Relaxed structures from a DFT study of interstitial Fe in As2Te3 (C2/m)

They can include metastable forms and reference structures, such as a clean host or a free molecule. Learned potentials proposed many of the starting structures, and made any amorphous part.

A periodic cell (As20FeTe30, charge -3, net moment 3 μB), relaxed in HSE06:
51
Lattice="-0.8559 0 9.9521 7.3066 -10.0542 0.0239 7.3066 10.0542 0.0239" pbc="T T T"
Te 5.578 -1.857 0.218
Te 5.471 -6.035 0.441
Te 12.58 -0.104 0.518
Te 5.286 2.148 0.461
Te 5.209 6.075 0.53
As 9.988 -0.029 1.206
As 3.115 -1.84 1.258
As 10.239 4.073 1.298
As 2.727 1.979 1.36
As 9.974 -4.043 1.787
Te 7.2 -8.238 2.571
Te 7.309 0.228 2.666
Te 7.324 -3.605 2.754
Te 7.507 4.243 2.817
Te 7.605 7.819 2.852
Te 3.888 -4.081 3.237
Te 10.831 2.026 3.243
Te 10.794 -1.933 3.438
Te 3.525 0.026 3.405
Te 3.077 4.047 3.605
As 1.015 -0.036 4.091
As 8.374 2.138 4.128
As 8.316 -1.668 4.198
As 7.934 -6.635 4.438
As 8.802 5.987 4.388
Fe 5.991 -4.944 4.718
As 5.009 -7.19 5.479
As 5.622 -2.457 5.542
As 5.434 2.234 5.883
As 5.396 6.118 5.89
As 12.807 0.209 6.047
Te 3.172 -2.07 6.439
Te 2.944 2.089 6.548
Te 10.179 -3.945 6.636
Te 10.305 0.024 6.627
Te 10.206 3.901 6.649
Te 6.597 -4.114 7.2
Te 6.394 0.255 7.304
Te 6.305 4.19 7.43
Te 6.416 7.996 7.418
Te 6.456 -8.086 7.722
As 3.725 -4.053 8.241
As 3.939 0.161 8.5
As 10.829 -2.061 8.55
As 3.484 4.178 8.702
As 11.109 1.949 8.824
Te 8.297 -1.941 9.439
Te 8.581 6.096 9.424
Te 1.149 -0.027 9.57
Te 8.42 2.091 9.572
Te 8.286 -5.995 9.718

A periodic cell (As20FeTe30, charge -4), relaxed in HSE06:
51
Lattice="-0.8559 0 9.9521 7.3066 -10.0542 0.0239 7.3066 10.0542 0.0239" pbc="T T T"
Te 5.465 -6.183 0.24
Te 5.487 -1.935 0.317
Te 12.566 0.044 0.527
Te 5.365 2.177 0.451
Te 5.2 6.137 0.502
As 3.008 -2.14 1.208
As 10.241 3.956 1.215
As 9.841 -4.135 1.575
As 9.739 -0.17 1.652
As 2.769 2.028 1.674
Te 7.066 -4.223 2.379
Te 7.196 0.22 2.541
Te 7.429 4.277 2.463
Te 7.495 8.035 2.632
Te 7.583 -8.099 3.019
Te 3.711 -4.001 3.292
Te 10.632 2.006 3.35
Te 3.647 0.048 3.426
Te 3.473 4.137 3.376
Te 10.315 -2.099 3.611
As 8.136 2.203 3.955
As 8.524 6.066 4.073
As 1.176 -0.174 4.221
As 7.78 -2.602 4.254
Fe 6.872 -4.744 4.849
As 8.587 -6.008 4.954
As 5.578 -6.692 5.259
As 5.429 -1.732 5.808
As 5.381 2.156 5.909
As 12.866 -0.083 5.97
As 5.447 6.109 5.983
Te 10.561 3.996 6.394
Te 10.328 0.005 6.474
Te 10.26 -3.954 6.586
Te 2.966 -1.957 6.611
Te 2.909 2.046 6.693
Te 6.512 -3.777 7.128
Te 6.513 -8.1 7.333
Te 6.45 0.193 7.316
Te 6.407 4.092 7.437
Te 6.435 8.034 7.55
As 3.88 -4.176 8.24
As 10.938 1.878 8.486
As 3.637 0.11 8.718
As 3.491 4.091 8.706
As 10.816 -1.913 8.877
Te 8.428 2.067 9.444
Te 8.562 6.04 9.451
Te 8.273 -6.026 9.626
Te 8.224 -1.956 9.621
Te 1.125 0.021 9.608

A periodic cell (As20FeTe30, charge -4, net moment 2 μB), relaxed in HSE06 with forces of up to 0.11 eV/Å left:
51
Lattice="-0.8559 0 9.9521 7.3066 -10.0542 0.0239 7.3066 10.0542 0.0239" pbc="T T T"
Te 5.4 -6.026 0.243
Te 5.482 -1.926 0.397
Te 5.422 2.128 0.441
Te 12.535 -0.009 0.528
Te 5.23 6.168 0.57
As 10.188 4.045 1.225
As 2.974 -2.105 1.321
As 2.88 1.99 1.335
As 9.821 -4.141 1.657
As 9.755 -0.181 1.704
Te 7.343 -8.043 2.332
Te 7.093 -4.092 2.519
Te 7.379 4.259 2.503
Te 7.399 8.084 2.566
Te 7.238 0.201 2.749
Te 3.61 -3.905 3.327
Te 10.69 2.086 3.333
Te 3.515 0.14 3.366
Te 3.446 4.025 3.375
Te 10.448 -2.075 3.586
As 0.993 0.23 3.982
As 8.202 2.245 4.033
As 8.398 6.141 4.048
As 8.595 -6.997 4.462
As 8.048 -2.833 4.565
Fe 7.102 -5.088 5.04
As 5.467 -6.823 5.47
As 5.534 -1.714 5.742
As 5.472 2.236 5.946
As 12.835 0.021 6.015
As 5.452 6.129 6.004
Te 10.46 4.056 6.393
Te 3.027 -1.858 6.538
Te 10.294 0.048 6.535
Te 10.263 -4.006 6.652
Te 3.013 2.156 6.738
Te 6.442 -3.735 7.177
Te 6.505 0.205 7.303
Te 6.506 -8.109 7.495
Te 6.472 4.164 7.488
Te 6.391 8.076 7.528
As 3.775 -4.118 8.218
As 3.697 -0.032 8.623
As 10.891 1.817 8.637
As 3.629 4.14 8.738
As 10.756 -2.008 8.813
Te 8.369 -5.959 9.548
Te 1.177 0.029 9.498
Te 8.38 2.075 9.541
Te 8.525 6.115 9.464
Te 8.198 -1.931 9.672

A periodic cell (As20FeTe30, charge +4, net moment 4 μB), relaxed in DD-RSH-CAM:
51
Lattice="-0.8559 0 9.9521 7.3066 -10.0542 0.0239 7.3066 10.0542 0.0239" pbc="T T T"
Te 5.243 -2.079 0.248
Te 5.271 -5.838 0.298
Te 12.855 0.157 0.276
Te 5.417 1.794 0.373
Te 5.635 5.931 0.367
As 2.847 1.833 1.233
As 2.696 -2.022 1.285
As 10.018 4.17 1.321
As 10.432 0.36 1.359
As 10.599 -4.297 1.642
Fe 9.194 -1.997 1.902
Te 7.282 -8.018 2.556
Te 7.294 8.042 2.672
Te 7.399 3.984 2.768
Te 7.486 -3.901 3.133
Te 3.389 0.139 3.213
Te 3.501 -3.94 3.265
Te 7.519 -0.202 3.292
Te 11.015 2.021 3.333
Te 3.614 3.92 3.5
Te 11.362 -1.987 3.776
As 0.857 0.065 4.075
As 8.347 -6.122 4.199
As 8.347 6.039 4.199
As 8.553 2.098 4.315
As 8.899 -1.919 4.889
As 5.07 -6.097 5.57
As 5.403 6.05 5.639
As 5.186 -1.985 5.662
As 12.411 -0.026 5.703
As 5.504 1.913 5.845
Te 2.698 -1.943 6.465
Te 3.006 2.04 6.498
Te 9.926 3.962 6.47
Te 10.312 -4.154 6.637
Te 9.968 -0.053 6.764
Te 6.038 -4.112 7.048
Te 6.117 -7.949 7.199
Te 6.22 8.089 7.201
Te 6.254 -0.175 7.374
Te 6.318 3.976 7.366
As 3.445 -3.967 8.403
As 10.915 -2.191 8.421
As 3.553 -0.06 8.454
As 11.043 2.197 8.646
As 3.849 3.929 8.579
Te 8.162 -2.576 9.146
Te 0.989 0.046 9.445
Te 8.208 6.045 9.549
Te 8.358 -5.382 9.598
Te 8.357 1.977 9.665

A periodic cell (As20FeTe30, charge +3, net moment 3 μB), relaxed in DD-RSH-CAM with forces of up to 0.11 eV/Å left:
51
Lattice="-0.8559 0 9.9521 7.3066 -10.0542 0.0239 7.3066 10.0542 0.0239" pbc="T T T"
Te 12.827 0.092 0.293
Te 5.486 5.948 0.312
Te 5.378 -5.847 0.397
Te 5.311 -1.984 0.366
Te 5.364 1.818 0.412
As 2.749 1.855 1.333
As 10.082 4.17 1.333
As 10.4 -4.404 1.422
As 2.764 -2.012 1.384
As 10.447 0.376 1.368
Fe 9.156 -1.977 1.926
Te 7.34 -8.043 2.541
Te 7.341 3.988 2.509
Te 7.281 8.032 2.549
Te 7.481 -3.859 3.256
Te 7.484 -0.143 3.265
Te 3.387 -4.052 3.419
Te 3.398 -0.034 3.432
Te 10.937 2.056 3.373
Te 3.608 3.936 3.363
Te 11.336 -2.03 3.709
As 0.866 0.002 4.067
As 8.157 5.993 4.074
As 8.4 -6.131 4.192
As 8.41 2.123 4.178
As 8.963 -2.028 4.952
As 5.293 -1.985 5.741
As 12.537 -0.032 5.694
As 5.238 6.05 5.723
As 5.312 -6.002 5.755
As 5.345 2.011 5.779
Te 2.802 -2.021 6.539
Te 2.852 2.058 6.557
Te 10.143 4.023 6.619
Te 10.077 -4.059 6.712
Te 10.086 0.058 6.668
Te 6.254 -7.995 7.241
Te 6.205 8.053 7.215
Te 6.259 -3.973 7.273
Te 6.249 -0.001 7.297
Te 6.27 3.993 7.309
As 10.763 -1.973 8.433
As 3.562 -3.918 8.507
As 3.551 -0.074 8.494
As 11.08 2.269 8.634
As 3.786 3.793 8.671
Te 8.169 -2.086 9.221
Te 0.997 -0.045 9.532
Te 8.438 -6.085 9.64
Te 8.445 2.026 9.611
Te 8.314 6.055 9.551

A periodic cell (As20FeTe30, charge +2, net moment 4 μB), relaxed in DD-RSH-CAM with forces of up to 0.12 eV/Å left:
51
Lattice="-0.8559 0 9.9521 7.3066 -10.0542 0.0239 7.3066 10.0542 0.0239" pbc="T T T"
Te 5.313 -2.011 0.321
Te 12.796 0.069 0.295
Te 5.483 5.954 0.275
Te 5.37 -5.869 0.377
Te 5.369 1.84 0.379
As 2.773 1.879 1.305
As 10.082 4.148 1.328
As 10.399 -4.396 1.367
As 2.794 -2.011 1.392
As 10.41 0.365 1.37
Fe 9.149 -2.011 1.891
Te 7.368 -8.044 2.554
Te 7.379 4.013 2.563
Te 7.347 8.037 2.609
Te 7.47 -3.861 3.23
Te 7.474 -0.167 3.239
Te 3.609 3.964 3.341
Te 3.487 -4.025 3.383
Te 3.48 -0.006 3.386
Te 10.927 2.062 3.364
Te 11.335 -2.018 3.682
As 0.959 0.025 4.076
As 8.275 6 4.106
As 8.409 -6.124 4.181
As 8.423 2.095 4.189
As 8.962 -2.013 4.93
As 5.285 -6.004 5.739
As 5.205 -2.015 5.702
As 12.54 -0.019 5.68
As 5.297 1.976 5.744
As 5.237 6.045 5.657
Te 2.814 2.04 6.538
Te 10.088 -4.067 6.643
Te 2.727 -2.014 6.554
Te 10.082 0.034 6.643
Te 10.112 3.984 6.57
Te 6.247 -7.996 7.242
Te 6.212 -3.988 7.236
Te 6.218 -0.044 7.24
Te 6.252 3.968 7.249
Te 6.221 8.04 7.156
As 10.758 -2.019 8.402
As 3.524 -3.94 8.487
As 3.527 -0.085 8.485
As 11.077 2.229 8.634
As 3.77 3.798 8.607
Te 8.18 -2.023 9.191
Te 0.989 -0.034 9.534
Te 8.441 -6.078 9.602
Te 8.444 2.043 9.607
Te 8.294 6.056 9.561

A periodic cell (As20FeTe30, charge +1, net moment 3 μB), relaxed in DD-RSH-CAM:
51
Lattice="-0.8559 0 9.9521 7.3066 -10.0542 0.0239 7.3066 10.0542 0.0239" pbc="T T T"
Te 5.326 -2.008 0.32
Te 5.413 -5.917 0.389
Te 12.798 0.059 0.369
Te 5.41 1.894 0.398
Te 5.48 5.976 0.352
As 2.865 1.918 1.336
As 10.379 -4.354 1.407
As 2.82 -2.007 1.439
As 10.399 0.343 1.405
As 10.177 4.118 1.357
Fe 9.048 -1.988 1.887
Te 7.392 -8.066 2.67
Te 7.401 4.042 2.675
Te 7.396 8.041 2.709
Te 7.314 -4.065 2.919
Te 7.306 0.051 2.924
Te 3.555 -4.037 3.438
Te 3.545 0.015 3.441
Te 10.89 2.023 3.432
Te 3.573 4.01 3.406
Te 11.15 -2.021 3.813
As 8.363 -6.111 4.222
As 1.031 0.008 4.172
As 8.371 2.088 4.225
As 8.347 6.023 4.197
As 8.555 -2.02 4.429
As 5.279 -6.006 5.75
As 5.204 -2.01 5.729
As 12.575 -0.024 5.735
As 5.276 6.049 5.721
As 5.292 1.986 5.763
Te 2.744 -2.009 6.6
Te 2.808 2.075 6.561
Te 10.105 3.959 6.589
Te 10.166 -4.065 6.723
Te 10.161 0.037 6.718
Te 6.225 -4.009 7.239
Te 6.23 -0.017 7.25
Te 6.289 8.044 7.206
Te 6.259 -7.984 7.263
Te 6.267 3.961 7.282
As 10.853 -2.013 8.515
As 11 2.086 8.526
As 3.692 3.948 8.512
As 3.584 -3.972 8.553
As 3.585 -0.046 8.555
Te 8.223 -2.025 9.197
Te 8.433 -6.043 9.641
Te 1.042 -0.027 9.607
Te 8.437 2.02 9.642
Te 8.349 6.058 9.632

A periodic cell (As20FeTe30, charge -2), relaxed in DD-RSH-CAM:
51
Lattice="-0.8559 0 9.9521 7.3066 -10.0542 0.0239 7.3066 10.0542 0.0239" pbc="T T T"
Te 5.547 -1.898 0.268
Te 5.484 -6.003 0.415
Te 12.609 -0.132 0.483
Te 5.31 2.151 0.497
Te 5.251 6.077 0.558
As 10.006 -0.132 1.234
As 3.066 -1.945 1.307
As 10.259 4.135 1.33
As 2.742 2.039 1.416
As 9.989 -4.037 1.727
Te 7.208 -8.286 2.471
Te 7.329 0.204 2.606
Te 7.29 -3.644 2.718
Te 7.516 4.177 2.82
Te 7.6 7.78 2.79
Te 10.867 2.003 3.234
Te 3.9 -4.036 3.359
Te 3.51 0.044 3.438
Te 10.767 -1.953 3.474
Te 3.103 4.037 3.58
As 0.977 -0.085 4.045
As 8.406 2.072 4.133
As 8.248 -1.717 4.204
As 8.041 -6.802 4.433
Fe 6.141 -5.28 4.391
As 8.757 5.937 4.405
As 4.956 -7.144 5.48
As 5.545 -1.697 5.731
As 5.448 6.059 5.907
As 12.836 0.33 6.031
As 5.433 2.167 5.961
Te 3.015 -1.919 6.523
Te 10.219 -3.977 6.598
Te 10.315 0.025 6.623
Te 2.943 2.084 6.623
Te 10.137 3.93 6.644
Te 6.408 -3.939 6.769
Te 6.447 0.157 7.442
Te 6.42 8.016 7.397
Te 6.35 4.13 7.512
Te 6.497 -7.992 7.752
As 3.777 -3.999 8.16
As 10.901 -2.065 8.522
As 3.743 0.114 8.629
As 3.519 4.162 8.701
As 11.091 1.969 8.83
Te 8.318 -2.025 9.432
Te 8.576 6.104 9.474
Te 1.164 -0.031 9.581
Te 8.447 2.091 9.633
Te 8.29 -5.965 9.692

A periodic cell (As20FeTe30, charge -2, net moment 4 μB), relaxed in DD-RSH-CAM:
51
Lattice="-0.8559 0 9.9521 7.3066 -10.0542 0.0239 7.3066 10.0542 0.0239" pbc="T T T"
Te 5.343 -5.922 0.372
Te 5.292 -2.039 0.431
Te 12.736 -0.033 0.382
Te 5.334 1.987 0.45
Te 5.386 6.083 0.583
As 10.154 -0.164 1.195
As 2.739 2.089 1.308
As 10.091 4.185 1.292
As 10.155 -3.957 1.634
As 2.666 -1.932 1.565
Te 7.226 -7.916 2.344
Te 7.429 0.072 2.614
Te 7.354 4.001 2.603
Te 7.328 -3.828 2.84
Te 7.346 7.975 2.765
Te 10.868 2.027 3.127
Te 3.511 -4.057 3.378
Te 3.443 0.025 3.422
Te 3.574 3.927 3.4
Te 10.846 -1.997 3.492
As 0.962 0.511 4.114
As 8.401 2.055 4.076
As 8.331 -1.84 4.225
As 8.299 5.969 4.166
As 8.776 -7.111 4.616
Fe 6.846 -5.39 5.025
As 4.885 -7.111 5.255
As 5.413 -1.812 5.789
As 12.813 0.574 5.871
As 5.525 5.99 5.88
As 5.364 2.082 5.962
Te 2.889 -1.969 6.505
Te 10.296 -4.046 6.609
Te 10.351 0.012 6.576
Te 10.14 3.897 6.572
Te 2.888 2.077 6.837
Te 6.382 -3.814 7.183
Te 6.45 8.017 7.267
Te 6.323 0.085 7.415
Te 6.416 4.015 7.467
Te 6.536 -7.869 7.649
As 3.569 -3.883 8.4
As 11.103 -1.928 8.413
As 11.028 2.108 8.666
As 3.673 4.184 8.725
As 3.582 -0.101 8.767
Te 8.477 -2.054 9.491
Te 8.341 6.103 9.466
Te 8.409 -5.931 9.623
Te 1 -0.036 9.624
Te 8.428 1.986 9.551

A periodic cell (As20FeTe30, charge +2, net moment 2 μB), relaxed in DD-RSH-CAM with forces of up to 0.10 eV/Å left:
51
Lattice="-0.8559 0 9.9521 7.3066 -10.0542 0.0239 7.3066 10.0542 0.0239" pbc="T T T"
Te 5.3 -2.007 0.324
Te 5.421 -5.917 0.413
Te 12.821 0.04 0.39
Te 5.476 5.995 0.387
Te 5.425 1.897 0.45
As 10.323 -4.306 1.36
As 2.75 -2.009 1.375
As 10.376 0.286 1.354
As 2.874 1.917 1.383
As 10.184 4.108 1.396
Fe 8.984 -1.975 1.749
Te 7.265 -8.074 2.558
Te 7.293 4.026 2.575
Te 7.235 8.028 2.64
Te 7.133 -4.035 2.731
Te 7.134 0.019 2.753
Te 3.438 -4.042 3.426
Te 3.418 -0.008 3.429
Te 10.774 1.956 3.407
Te 3.422 4.076 3.4
Te 10.665 -2.037 3.989
As 8.175 -6.063 4.092
As 0.878 0.006 4.078
As 8.221 2.04 4.105
As 8.21 6.013 4.107
As 8.053 -2.032 4.366
As 5.394 -6.056 5.768
As 5.376 -2.008 5.801
As 5.441 2.026 5.797
As 5.561 6.012 5.847
As 12.877 0.003 5.865
Te 2.937 2.097 6.529
Te 2.87 -1.999 6.564
Te 10.379 0.04 6.638
Te 10.21 3.933 6.573
Te 10.375 -4.083 6.676
Te 6.406 -7.979 7.34
Te 6.352 -4.04 7.26
Te 6.378 0.004 7.289
Te 6.407 3.966 7.375
Te 6.496 8.038 7.359
As 3.619 -3.971 8.51
As 10.969 -2.023 8.508
As 3.64 -0.031 8.521
As 11.033 2.073 8.517
As 3.721 3.97 8.507
Te 8.307 -2.054 9.068
Te 8.451 -6.042 9.571
Te 1.086 0.008 9.563
Te 8.469 1.99 9.572
Te 8.381 6.011 9.585

A periodic cell (As20FeTe30, charge +2, net moment 4 μB), relaxed in DD-RSH-CAM:
51
Lattice="-0.8559 0 9.9521 7.3066 -10.0542 0.0239 7.3066 10.0542 0.0239" pbc="T T T"
Te 5.292 -2.013 0.317
Te 5.438 -5.909 0.438
Te 12.805 0.038 0.393
Te 5.471 5.982 0.386
Te 5.434 1.875 0.461
As 10.346 -4.333 1.382
As 2.777 -2.003 1.401
As 10.387 0.318 1.374
As 2.887 1.919 1.401
As 10.205 4.118 1.416
Fe 9.03 -1.979 1.709
Te 7.29 -8.04 2.535
Te 7.308 4.007 2.555
Te 7.258 8.034 2.631
Te 7.146 -4.018 2.704
Te 7.147 -0.005 2.722
Te 10.784 1.983 3.433
Te 3.447 4.04 3.419
Te 3.449 -4.048 3.451
Te 3.429 0.017 3.456
Te 10.658 -2.031 3.915
As 8.198 -6.068 4.104
As 0.895 0.023 4.078
As 8.229 2.035 4.115
As 8.223 5.997 4.107
As 8.087 -2.022 4.37
As 5.368 -6.033 5.758
As 5.348 -2.009 5.795
As 5.405 2.01 5.79
As 5.555 6.019 5.839
As 12.847 -0.001 5.855
Te 2.904 2.097 6.531
Te 2.856 -2.011 6.571
Te 10.182 3.925 6.561
Te 10.378 -4.09 6.662
Te 10.367 0.045 6.66
Te 6.383 -7.981 7.329
Te 6.332 -4.044 7.267
Te 6.352 0.001 7.292
Te 6.396 3.958 7.365
Te 6.481 8.038 7.364
As 3.61 -3.982 8.528
As 10.963 -2.023 8.498
As 3.622 -0.034 8.537
As 11.009 2.057 8.49
As 3.701 3.971 8.487
Te 8.318 -2.042 9.044
Te 8.451 -6.068 9.574
Te 1.085 0.008 9.583
Te 8.462 2.033 9.575
Te 8.386 6.026 9.61

A periodic cell (As20FeTe30, charge +4), relaxed in DD-RSH-CAM:
51
Lattice="-0.8559 0 9.9521 7.3066 -10.0542 0.0239 7.3066 10.0542 0.0239" pbc="T T T"
Te 5.205 -2.09 0.174
Te 5.266 -5.87 0.273
Te 12.883 0.135 0.336
Te 5.413 1.741 0.317
Te 5.661 5.96 0.336
As 2.673 -2.094 1.247
As 2.879 1.798 1.319
As 10.033 4.09 1.34
As 10.462 0.234 1.381
As 10.633 -4.169 1.596
Fe 9.334 -1.945 1.945
Te 7.427 -8.003 2.774
Te 7.425 3.97 2.755
Te 7.368 8.064 2.832
Te 7.631 -3.791 3.062
Te 7.523 -0.251 3.085
Te 3.553 -4.052 3.219
Te 3.551 0.061 3.209
Te 10.978 1.937 3.342
Te 3.733 4.008 3.392
Te 11.398 -1.975 3.816
As 1.094 0.021 4.249
As 8.439 6.03 4.247
As 8.542 -6.074 4.258
As 8.5 2.045 4.258
As 8.809 -1.966 4.713
As 5.106 -6.12 5.606
As 4.987 -2.012 5.56
As 5.218 1.963 5.733
As 5.363 6.101 5.669
As 12.527 0.014 5.771
Te 2.527 -2.005 6.419
Te 2.751 2.096 6.512
Te 9.947 3.881 6.492
Te 10.287 -4.075 6.697
Te 10.085 -0.013 6.763
Te 6.019 -4.047 7.02
Te 6.087 -0.129 7.169
Te 6.177 -7.934 7.267
Te 6.185 3.913 7.324
Te 6.226 8.097 7.286
As 3.447 -4.061 8.406
As 10.895 -2.042 8.484
As 3.511 -0.038 8.465
As 3.761 4.059 8.543
As 10.978 2.08 8.59
Te 8.098 -2.365 9.288
Te 0.955 0.02 9.543
Te 8.209 5.957 9.548
Te 8.265 -5.164 9.562
Te 8.359 1.797 9.646

A periodic cell (As20FeTe30, charge +4, net moment 4 μB), relaxed in DD-RSH-CAM:
51
Lattice="-0.8559 0 9.9521 7.3066 -10.0542 0.0239 7.3066 10.0542 0.0239" pbc="T T T"
Te 5.283 -5.827 0.316
Te 5.252 -2.091 0.252
Te 12.86 0.167 0.302
Te 5.42 1.793 0.347
Te 5.656 5.932 0.354
As 2.832 1.816 1.208
As 2.709 -2.045 1.285
As 10.017 4.163 1.315
As 10.433 0.363 1.352
As 10.622 -4.282 1.639
Fe 9.173 -1.985 1.914
Te 7.311 -8.008 2.589
Te 7.365 3.988 2.682
Te 7.302 8.061 2.669
Te 7.523 -3.908 3.193
Te 3.411 0.144 3.192
Te 3.477 -3.946 3.276
Te 7.498 -0.215 3.297
Te 10.967 2.022 3.334
Te 3.681 3.935 3.48
Te 11.415 -1.954 3.775
As 0.893 0.069 4.086
As 8.421 -6.135 4.221
As 8.309 6.015 4.165
As 8.478 2.076 4.254
As 8.949 -1.961 4.927
As 5.323 6.121 5.55
As 5.079 -6.109 5.59
As 5.185 -1.997 5.657
As 12.446 0.01 5.753
As 5.453 1.915 5.839
Te 2.695 -1.962 6.465
Te 2.961 2.037 6.524
Te 9.935 3.953 6.486
Te 10.269 -4.118 6.631
Te 9.987 -0.038 6.781
Te 6.058 -4.113 7.052
Te 6.142 -7.935 7.245
Te 6.212 8.083 7.197
Te 6.278 3.982 7.331
Te 6.228 -0.177 7.363
As 3.455 -3.991 8.399
As 10.913 -2.172 8.413
As 3.534 -0.099 8.429
As 3.881 3.889 8.62
As 11.049 2.19 8.657
Te 8.154 -2.558 9.165
Te 0.971 0.026 9.443
Te 8.214 6.038 9.536
Te 8.335 -5.358 9.64
Te 8.371 1.986 9.652

A periodic cell (As20FeTe30, net moment 2 μB), relaxed in DD-RSH-CAM with forces of up to 0.12 eV/Å left:
51
Lattice="-0.8559 0 9.9521 7.3066 -10.0542 0.0239 7.3066 10.0542 0.0239" pbc="T T T"
Te 5.444 -6.039 0.384
Te 5.453 -2.008 0.383
Te 12.738 0.034 0.393
Te 5.436 1.981 0.366
Te 5.265 6.033 0.425
As 10.028 -4.021 1.101
As 2.887 -2.042 1.382
As 10.183 4.044 1.395
As 10.244 -0.009 1.621
As 2.938 2.001 1.597
Te 7.473 3.991 2.62
Te 7.484 8.08 2.624
Te 7.571 -7.995 2.718
Te 7.561 -0.047 2.701
Te 7.034 -4.023 2.976
Te 3.667 -0.011 3.392
Te 10.966 2.013 3.408
Te 3.564 -4.03 3.49
Fe 9.627 -4.025 3.539
Te 11.136 -1.892 3.518
Te 3.838 3.904 3.498
As 8.355 6.031 4.138
As 1.161 0 4.158
As 8.458 2.007 4.17
As 8.428 -2.078 4.338
As 8.458 -5.976 4.354
As 5.258 6.036 5.718
As 5.432 -6.073 5.82
As 5.424 -1.977 5.826
As 12.535 -0.006 5.807
As 5.228 2.025 5.786
Te 10 -4.013 6.304
Te 2.916 -2.002 6.573
Te 10.232 4.019 6.59
Te 10.061 0.031 6.715
Te 2.754 1.979 6.696
Te 6.221 8.026 7.245
Te 6.313 -8.105 7.336
Te 6.4 -4.026 7.287
Te 6.3 0.057 7.345
Te 6.216 4.05 7.251
As 3.528 -0.055 8.531
As 3.736 -4.023 8.615
As 10.835 2.067 8.553
As 3.628 3.853 8.641
As 10.937 -1.835 8.659
Te 8.354 -1.938 9.643
Te 1.062 -0.062 9.627
Te 8.364 2.071 9.63
Te 8.464 6.034 9.614
Te 8.353 -6.111 9.652

A periodic cell (As20FeTe30, charge +4), relaxed in DD-RSH-CAM:
51
Lattice="-0.8559 0 9.9521 7.3066 -10.0542 0.0239 7.3066 10.0542 0.0239" pbc="T T T"
Te 8.165 -2.01 0.175
Te 5.359 -2.006 0.313
Te 12.946 0.005 0.348
Te 5.661 6.017 0.312
Te 5.415 -5.913 0.417
Te 5.409 1.903 0.412
Fe 11.118 -2.032 0.767
As 2.636 -2.001 1.438
As 2.827 1.841 1.368
As 10.142 4.199 1.405
As 10.081 -4.343 1.491
As 10.108 0.314 1.482
Te 7.375 8.037 2.462
Te 7.35 -8.057 2.562
Te 7.363 4.028 2.579
Te 7.758 -3.988 2.794
Te 7.773 -0.04 2.784
Te 3.431 -3.979 3.407
Te 11.349 -2.015 3.446
Te 3.418 -0.04 3.401
Te 3.573 3.925 3.441
Te 10.887 2.089 3.463
As 0.902 -0.004 4.063
As 8.222 6.035 4.096
As 8.394 -6.22 4.246
As 8.904 -2.004 4.337
As 8.405 2.185 4.255
As 5.584 -5.995 5.834
As 5.597 1.968 5.831
As 5.252 6.032 5.84
As 5.672 -2.009 5.869
As 12.554 0.011 5.872
Te 3.054 2.01 6.425
Te 3.145 -2.01 6.458
Te 10.345 4.016 6.47
Te 10.028 -4.146 6.555
Te 10.022 0.131 6.569
Te 6.375 -8.073 7.313
Te 6.381 4.053 7.306
Te 6.487 -4.014 7.454
Te 6.487 -0.006 7.463
Te 5.576 8.044 7.754
As 10.293 -2.014 8.143
As 3.668 -4.002 8.43
As 3.674 -0.015 8.422
As 11.097 2.142 8.723
As 3.801 3.905 8.695
Te 1.093 -0.021 9.463
Te 8.401 6.048 9.496
Te 8.442 -6.09 9.619
Te 8.442 2.073 9.629

A periodic cell (As20FeTe30, charge +4, net moment 4 μB), relaxed in DD-RSH-CAM with forces of up to 0.11 eV/Å left:
51
Lattice="-0.8559 0 9.9521 7.3066 -10.0542 0.0239 7.3066 10.0542 0.0239" pbc="T T T"
Te 8.152 -2.009 0.15
Te 5.346 -2.004 0.319
Te 13.011 0.073 0.325
Te 5.718 5.957 0.295
Te 5.422 -5.886 0.412
Te 5.422 1.866 0.413
Fe 11.173 -2.023 0.807
As 2.626 -2.006 1.449
As 2.826 1.816 1.364
As 10.134 4.218 1.396
As 10.052 -4.419 1.515
As 10.069 0.394 1.52
Te 7.372 8.044 2.479
Te 7.346 -8.072 2.573
Te 7.354 4.049 2.579
Te 7.736 -4.011 2.811
Te 7.734 -0.016 2.807
Te 3.437 -3.978 3.403
Te 3.43 -0.043 3.403
Te 3.561 3.898 3.444
Te 11.314 -2.013 3.537
Te 10.886 2.138 3.471
As 0.913 -0.007 4.077
As 8.227 6.044 4.102
As 8.378 -6.239 4.273
As 8.855 -2.006 4.346
As 8.391 2.207 4.269
As 5.572 -5.978 5.823
As 5.573 1.955 5.822
As 5.285 6.029 5.833
As 5.676 -2.013 5.863
As 12.584 0.004 5.857
Te 3.144 -2.011 6.431
Te 3.021 1.999 6.431
Te 10.061 -4.182 6.531
Te 10.051 0.155 6.536
Te 10.328 4.029 6.466
Te 6.367 -8.052 7.301
Te 6.375 4.026 7.3
Te 6.496 -4.016 7.449
Te 6.491 -0.008 7.45
Te 5.582 8.043 7.763
As 10.274 -2.014 8.064
As 3.678 -3.989 8.422
As 3.68 -0.03 8.418
As 11.117 2.162 8.718
As 3.818 3.877 8.692
Te 1.1 -0.041 9.458
Te 8.41 6.07 9.487
Te 8.44 -6.129 9.615
Te 8.438 2.105 9.624
